Simulation summary

tetragonal Nb4WMo3 [P4/mmm]; PET-MAD-S 1.6 (machine-learned potential); formation energy -0.07 eV/atom
monoclinic ZrVC [P21/m]; DFT (PBEsol) (remark: without LO-TO splitting); highest zone-center phonon frequency 665 cm-1
tetragonal InB3As4 [P-4m2]; DFT (PBEsol) (remark: without LO-TO splitting); highest zone-center phonon frequency 656 cm-1
cubic AgSc2Au [Fm-3m]; DFT-LDA; formation energy -0.62 eV/atom
tetragonal Ga2TeS2 [I41md]; r2SCAN meta-GGA; volume 26.1 Å³/atom
monoclinic Mg2CdHgTe4 [Pm]; MACE-MPA-0 (machine-learned potential); transverse speed of sound in a polycrystal 1.352 km/s; elastic Debye temperature 135.2 K
chalcopyrite copper gallium telluride; r2SCAN meta-GGA; density 5.900 g/cm³; mean distance to the nearest neighbour 2.590 Å; lattice constant a 6.032 Å; lattice constant c 12.02 Å; mean distance from Te to its 4 nearest neighbours 2.609 Å; vs expt.: density 5.99 g/cm³ (chalcopyrite), a = 5.99, c = 11.9 Å
rhombohedral LaScIn2O6 [R-3], uniaxial strain ∥ [11-20]: +1.6%; r2SCAN meta-GGA; lowest optical phonon at the zone centre (negative if imaginary) 103.6 cm⁻¹; mean electronic relative permittivity 3.892; long-wavelength refractive index (mean over directions) 1.973
tetragonal YMoGe [P4/nmm]; DFT-LDA; density of states within about 0.2 eV of the Fermi level 0.867 states/eV per atom; largest spin moment on one atom 0.000 μB
tetragonal BaZrN2 [P4/nmm]; r2SCAN meta-GGA (remark: without LO-TO splitting); highest zone-center phonon frequency 713 cm-1
NbP2 [P6/mmm]; HSE06 hybrid DFT; volume 14.4 Å³/atom
monoclinic Sb2AsS2 [C2/m], 1 GPa; rVV10 (remark: without LO-TO splitting); highest zone-center phonon frequency 299 cm-1
tetragonal Ti2HfBi [P4/mmm]; PET-OMat-S (machine-learned potential); formation energy -0.09 eV/atom
orthorhombic Ca2PSb2 [Immm]; r2SCAN+SOC; density of states within about 0.2 eV of the Fermi level 0.243 states/eV per atom
tetragonal HfPdCuGa2 [I-4m2]; PET-OMat-S (machine-learned potential); volume 16.3 Å³/atom
tetragonal MgZr3 [I4/mmm]; HISS; density of states within about 0.2 eV of the Fermi level 0.637 states/eV per atom; mean Fermi velocity 2.935 10⁵ m/s